DFT results

| crystal | symmetry | system | functional | remark | result | measured |
|---|---|---|---|---|---|---|
| cubic diamond (carbon) | - | - | GW (G₀W₀@PBE) | - | computed band-gap energy 5.49 eV | band gap = 5.5 eV (diamond, 300 K) |
| zinc-blende GaP | F-43m | +1.6% biaxial strain in the (001) plane | GFN1-xTB (tight binding) | - | strain energy per atom 3.711 meV per atom; average in-plane stress (σ$_{xx}$ + σ$_{yy}$)/2 (tensile > 0) 1.619 GPa | - |
| SrMg2Sb2 | P-3m1 | +1% biaxial strain in the (0001) plane | PET-OMat-S+D3(BJ) (machine-learned potential) | - | volume 29.8 Å^3/atom | unstrained SrMg2Sb2 (P-3m1): volume = 29.96 Å³/atom (diffraction) |
| IrAgCu2 | I-4m2 | - | PBEsol | - | elastic stiffness constant C$_{44}$ 69.66 GPa; ħω_p (directional average) 3.035 eV; ħω_p,ab 3.240 eV; bare c-axis plasma frequency ω$_p$,c 2.575 eV; direction-averaged ρλ 16.26 10⁻¹⁶ Ω m²; ρλ figure of merit for basal-plane transport 14.02 10⁻¹⁶ Ω m² | - |
| CaPt$_5$ intermetallic | P6/mmm | - | PET-OMAD-S (machine-learned potential) | - | enthalpy of formation -0.49 eV/atom | - |
| Nb$_4$FeRu$_3$Sb$_4$ (niobium iron ruthenium antimonide) | P$\bar{4}$3m | - | PBEsol | doubtful: the gap is so narrow that the bands may be inverted | reciprocal of the direction-averaged inverse hole effective mass 0.982 mₑ | - |
| PtAgCu$_2$ intermetallic | I$\bar{4}$m2 | - | r2SCAN | - | elastic stiffness constant C$_{13}$ 147.5 GPa; elastic stiffness constant C$_{33}$ 210.3 GPa; elastic stiffness constant C$_{44}$ 55.47 GPa; ħω_p (directional average) 6.739 eV; ħω_p,ab 6.759 eV; bare c-axis plasma frequency ω$_p$,c 6.697 eV | - |
| stannite CdCu$_2$SiTe$_4$ | I$\bar{4}$2m | - | PBEsol | - | volume 27.4 Å^3/atom | - |
| CdZnS2 | P-4m2 | - | RPBE | without LO-TO splitting | top zone-centre optical mode 281 cm⁻¹ | - |
| ZrSb (zirconium antimonide) | Fm$\bar{3}$m | - | PBEsol | - | elastic stiffness constant C$_{44}$ 16.54 GPa; polycrystalline Poisson's ratio ν (Hill average) 0.321; longitudinal sound speed in the polycrystalline material 4.596 km s⁻¹; isotropic aggregate V$_S$ 2.359 km s⁻¹; Debye temperature from elastic wave velocities 272.2 K | - |
| PbCdSe$_2$ (lead cadmium selenide) | R$\bar{3}$m | - | r2SCAN | - | volume 26.0 Å^3/atom | - |
| cubic aluminium nitride | F$\bar{4}$3m | - | PET-OMAD-S (machine-learned potential) | - | polycrystalline Poisson's ratio ν (Hill average) 0.253; longitudinal sound speed in the polycrystalline material 10.35 km s⁻¹; isotropic aggregate V$_S$ 5.952 km s⁻¹; Debye temperature from elastic wave velocities 898.9 K | AlN (P63mc): Poisson's ratio = 0.24 (ceramic), longitudinal speed of sound = 10.45 km/s (ceramic, sintered, 1-2% porosity, typical value), transverse speed of sound = 6.27 km/s (ceramic, hot pressed, 1% porosity); AlN (wurtzite, P63mc): Debye temperature = 962 K (for T < 300 K) |
| ScAlN2 | P-4m2 | - | PBEsol | - | shear modulus (VRH average) 58.11 GPa; E$_{VRH}$ 156.4 GPa; elastic stiffness constant C$_{11}$ 295.3 GPa; elastic stiffness constant C$_{12}$ 65.97 GPa; elastic stiffness constant C$_{13}$ 143.7 GPa | - |
| Zn$_2$BeS$_2$Se | P3m1 | - | PBEsol | - | unit cell dimension a 3.736 angstrom; c-axis length 9.210 angstrom; density ρ 4.218 g/cm³; mean nearest-neighbour (NN) spacing 2.231 angstrom; shortest Zn–neighbor distance in the first coordination shell 2.303 angstrom; distance from zinc to the furthest atom in its first coordination sphere 2.419 angstrom | - |
| zinc-blende gallium(III) arsenide | F$\bar{4}$3m | ε$_{biax}$ = -1.5% in the (111) plane | PET-OMat-S (machine-learned potential) | - | volume 23.3 Å^3/atom | unstrained GaAs (F-43m): volume = 22.59 Å³/atom (diffraction) |
| VTa$_3$N$_4$ (vanadium tantalum nitride) | P$\bar{6}$m2 | - | PET-OMAD-S (machine-learned potential) | - | enthalpy of formation -1.34 eV/atom | - |